DFT results

compound & symmetry & method & result & observed \\
\hline
CaHgF6 & R-3 & r²SCAN & magnetization 0.19 T & - \\
Mn2CrB4 & Immm & r²SCAN & interband ε2 at 3 eV 14; interband ε2 at 5 eV 9.0 & - \\
PtCd & P4/mmm & r²SCAN & incompressibility 159 GPa & - \\
C10H11Cl4CuN3 & P-1 & HSE06 & calculated minimum direct band gap 2.74 eV & - \\
AlAuSc2 & P4/mmm & r²SCAN & volume per atom 19.5 Å³/atom & - \\
Al6NiLa & P4/mmm & r²SCAN & resistivity–mean free path product along the worst axis 27.2 ×10⁻¹⁶ Ω m² & - \\
PdPbF5 & C2/c & r²SCAN & Pd-projected spin moment magnitude from a calculation with spin-orbit coupling 0.48 μ_B & - \\
CHLiO2 & C2/c & r2SCAN+rVV10 & formation energy per atom -1.42 eV/atom & - \\
KZn2BO3Br2 & R32 & HSE06 & calculated Eg 5.41 eV & optical gap = 5.93 eV (UV absorption) \\
GaCoNd & Pnma & r²SCAN & total magnetic moment μ_tot excluding 4f electrons 0.00 μB per formula unit & - \\
Au3Ag3Mg10 & P-62m & r²SCAN & volume-normalized absorption cross section of a small nanosphere in water (400–700 nm) 12 μm²/μm³; volume-normalized absorption cross section of a small nanosphere in water (700–1350 nm) 1.8 μm²/μm³ & - \\
CuCoYGe2 & I-4m2 & r²SCAN & interband ε2 at 0.5 eV 21; interband ε2 at 0.75 eV 29; interband ε2 at 1 eV 26; interband ε2 at 1.25 eV 22; interband ε2 at 1.5 eV 20; interband ε2 at 2 eV 17 & - \\
NaB12CP & Ima2 & r²SCAN & average volume of sodium atoms by Bader partitioning 7.3 Å^3; average volume of boron atoms by Bader partitioning 7.1 Å^3; average volume of carbon atoms by Bader partitioning 13.2 Å^3; average volume of phosphorus atoms by Bader partitioning 15.5 Å^3 & - \\
ScRuCu4 & F-43m & r²SCAN & unscreened Drude ħω_p 2.45 eV; lowest plasmon frequency 7.79 eV; αs (opaque sample) 34 %; luminous transmittance of a 10 nm thick film 13 %; mean ε2 over 800–2500 nm (interband only, no Drude term) 58 & - \\
Cu2SrBS4 & I-42m & r²SCAN & magnetization M 0.05 μB per atom & - \\
Cu2PtCl6 & R-3 & r2SCAN+rVV10 shifted to the HSE06 gap & refractive index in the long-wavelength limit 2.58; ion-clamped dielectric constant 6.66; real part of the complex refractive index at 589 nm 4.67; long-wavelength birefringence 0.431; Δn at 589 nm 1.895; E_onset (direct absorption, α = 1/μm) 2.09 eV & - \\
Ce6Mg23C & Fm-3m & r²SCAN & density 3.10 g/cc & - \\
titanium disulphide & I4/m & r2SCAN shifted to the HSE06 gap & ordinary-ray index of refraction at a wavelength of 589 nm 4.32; index of refraction for c-polarized light (589 nm) 4.75 & TiS2 (P-3m1): refractive index = 3.79 (at 589 nm, only one index listed), refractive index = 3.7 \\
GaNbTi3 & P21/m & r²SCAN & plasma frequency 2.28 eV; RMS Fermi velocity 1.92 ×10⁵ m/s; electrical resistivity times electron MFP 20.0 ×10⁻¹⁶ Ω m²; smallest principal plasma frequency 2.08 eV; maximum Drude plasma frequency 2.44 eV; best-axis ρλ 17.8 ×10⁻¹⁶ Ω m² & - \\
C2H4K2N8O2 & P21/c & r2SCAN+rVV10 & C46 1.4 GPa & - \\
SnAuAs2 & C2/m & r²SCAN & unscreened Drude ħω_p 5.95 eV; minimum unscreened plasma energy over polarizations 4.92 eV; lowest plasmon frequency 14.88 eV; quasi-static Q_LSPR (−ε1/ε2) at 633 nm 0.32; αs (opaque sample) 37 %; luminous transmittance of a 10 nm thick film 22 % & - \\
Lu2Zn17 & R-3m & r²SCAN & reflectance (λ = 450 nm) 67 %; reflectance (λ = 550 nm) 60 %; reflectance (λ = 633 nm) 60 %; reflectance (λ = 650 nm) 61 % & - \\
K2AcRhO5 & Immm & r²SCAN & DOS at EF with SOC 0.14 per eV per atom & - \\
Rh4HfCa2As3 & P-4m2 & r²SCAN & volume per atom 18.2 Å³/atom & - \\